First-principles data

According to RPBE, the (001) alpha-Fe surface (film thickness 11.3 Å) has a work function Φ of 3.20 eV. As measured, it has a work function of 4.68 eV (bcc, single crystal, (001) face).
According to DFT-PBEsol, the (100) Cu2Sb-type AlMnGe surface (film thickness 3.8 Å) has a work function Φ of 4.55 eV.
According to DFT (LDA), the (100) Al$_{5}$In$_{2}$ surface (C2/m, monoclinic) (film thickness 13.4 Å) has a work function Φ of 4.28 eV.
According to DFT-PBE, the (100) NiCoHfSi$_{2}$ surface (I$\bar{4}$m2, tetragonal) (film thickness 3.7 Å) has a work function Φ of 4.19 eV.
At the DFT-PBE level, a nanosheet of 2H-TaS$_{2}$ (5-layer slab) shows a work function Φ of 5.97 eV. Measurements on TaS2 (P63/mmc) find a work function of 5.6 eV.
According to PBE+D3, the (10$\bar{1}$0) HgCaSb surface (P$\bar{6}$2m, hexagonal) (film thickness 6.9 Å) has a work function Φ of 3.87 eV.
At the DFT-PBE level, the (11$\bar{2}$0) AuPt surface (P$\bar{6}$m2, hexagonal) (film thickness 9.7 Å) shows a work function Φ of 5.14 eV.
According to r2SCAN+rVV10, the (100) surface of W2MoGe2Si4 (Fmm2) (9.2 Å film) has a work function Φ of 4.38 eV.
According to DFT-PBE, the (010) surface of Na2Au2PbGe (Cm) (4.6 Å film) has a work function Φ of 3.42 eV.
At the DFT-PBE level, the (010) C54 TiSi$_{2}$ surface (Fddd, orthorhombic) (film thickness 6.2 Å) shows a work function Φ of 4.68 eV. In the lab, TiSi2 (Fddd) shows a work function of 4.53 eV (photoemission in ultrahigh vacuum).
At the DFT-PBEsol level, the (001) surface of WGe2 (I4/mmm) (4.1 Å film) shows a work function Φ of 4.58 eV.
At the revPBE level, the (001) FeB-type HfSi surface (film thickness 5.2 Å) shows a work function Φ of 4.05 eV.